Ta3NbS10 (P4mm) was studied in DFT-PBEsol, where its D(E) averaged from about 0.4 eV below to about 0.4 eV above E_F equals 0.457 states/eV per atom.

Within WC, SrMn2O4 (C2/c, No. 15) is found to have a directional harmonic mean hole mass ⟨1/m_h*⟩⁻¹ of 2.165 mₑ and a largest atomic spin magnetic moment of 3.570 μB.

Within DFT (LDA), MnFePtNi5 (Immm, No. 71) (remark: doubtful: it includes the strain energy of another functional's geometry) is found to have an E_form of -0.07 eV/atom.

Within DFT-PBEsol, HfWCSi (R3m, No. 160) (-3% biaxial strain in the (0001) plane) is found to have a calculated E_g of 0.00 eV.

Within PET-OMAD-S (machine-learned potential), ordered Sc0.25Al0.75N (P-43m, No. 215) is found to have an average volume per atom of 11.4 Å^3/atom.

Within DFT-r2SCAN, K2CoSiO4 (Pc, No. 7) is found to have a largest atomic spin magnetic moment of 2.640 μB.

Within DFT-r2SCAN, Li8HfO6 (R-3, No. 148) (at 2.5 GPa) is found to have an average volume per atom of 8.5 Å^3/atom.

Within DFT-r2SCAN, ordered Sn0.4Ge0.2Si0.4 (Imm2, No. 44) (+2.4% uniaxial strain along [100]) is found to have a largest Sn–ligand distance in the first coordination shell of 2.771 Å and a mean ε_trans of -0.491 %.

Within DFT-PBEsol, FePt3Ni2 (P2/m, No. 10) (+0.8% biaxial strain in the (001) plane) is found to have a largest Pt–ligand distance in the first coordination shell of 2.699 Å and a strain perpendicular to the (001) plane of -0.583 %.

Within DFT-PBEsol, BiScAl2O6 (I-42m) (at 4 GPa) is found to have a directional harmonic mean hole mass ⟨1/m_h*⟩⁻¹ of 0.923 mₑ.

Within DFT-PBE, Cs2Rb2Cl3Br (P4mm) is found to have a G_Hill of 6.75 GPa, a Young's modulus (Voigt–Reuss–Hill average) of 17.54 GPa, a single-crystal elastic constant C11 of 23.54 GPa, a single-crystal elastic constant C12 of 14.82 GPa and a single-crystal elastic constant C13 of 5.17 GPa.

Measurements on unstrained NiF2 (rutile, P42/mnm) find an ordered moment of 2 μB (for Ni). rutile nickel fluoride (P42/mnm, No. 136) (+2.4% biaxial strain in the (001) plane) was studied in PBE+U, where its largest atomic spin magnetic moment equals 1.870 μB, its energy relative to the unstrained structure equals 5.620 meV/atom and its average in-plane stress (σ_xx + σ_yy)/2 (tensile > 0) equals 3.638 GPa.

Within PBE+D3(BJ), MoSSe (P-6m2, No. 187) is found to have a ΔE relative to the P3m1 configuration of 2.563 meV/atom.

HgZnS2 (P3m1) was studied in PET-OMAD-S+D3(BJ) (machine-learned potential), where its G_Hill equals 21.06 GPa, its Young's modulus (Voigt–Reuss–Hill average) equals 57.42 GPa, its single-crystal elastic constant C11 equals 92.40 GPa, its single-crystal elastic constant C12 equals 55.17 GPa, its single-crystal elastic constant C13 equals 52.29 GPa and its single-crystal elastic constant C33 equals 131.4 GPa.

As measured, NaSn2As2 (R-3m) has a volume of 25.55 Å³/atom (diffraction). NaSn2As2 (R-3m, No. 166) was studied in r2SCAN+rVV10, where its average volume per atom equals 25.4 Å^3/atom.

Experiment gives SiO2 (quartz, P3121) at ambient pressure a band gap of 9.0 eV (approximate). alpha-quartz SiO2 (P3121) (at 10 GPa) was studied in HSE06@PBE, where its calculated E_g equals 8.17 eV.

In experiments on Ca2Mn3O8 (C2/m), the volume is 11.53 Å³/atom (diffraction). Within WC, Ca2Mn3O8 (C2/m) is found to have an average volume per atom of 11.4 Å^3/atom.

HfMgZn4 (Pmma, No. 51) (-0.75% biaxial strain in the (001) plane) was studied in DFT-PBE, where its D(E) averaged from about 0.4 eV below to about 0.4 eV above E_F equals 0.496 states/eV per atom, its energy relative to the unstrained structure equals 1.081 meV/atom and its average in-plane stress (σ_xx + σ_yy)/2 (tensile > 0) equals -1.279 GPa.

Within BLYP, Ag3CuNi2Sn2 (P-4m2, No. 115) (remark: doubtful: it relaxed to a cell whose proportions differ from the given one's by over 8%) is found to have a D(E) averaged from about 0.2 eV below to about 0.2 eV above E_F of 0.541 states/eV per atom.

When ZnTe (F-43m) is measured, the volume is 28.22 Å³/atom (diffraction). NaCl-type zinc telluride was studied in WC, where its average volume per atom equals 22.5 Å^3/atom.

Within DFT-PBEsol, CsLuC2O6 (C2/c, No. 15) (-2% uniaxial strain along [100]) is found to have an electron effective mass of 1.03 mₑ.

Within DFT-r2SCAN, GaInAsSb (P3m1) (+1.5% biaxial strain in the (0001) plane, other dimensions held) is found to have a calculated E_g of 0.00 eV.

Within PBE+U, Li3IrMn2O6 (C2/m) is found to have an E_form of -1.90 eV/atom.

SnSiO3 (Pm-3m, No. 221) was studied in revPBE, where its electron effective mass equals 0.29 mₑ.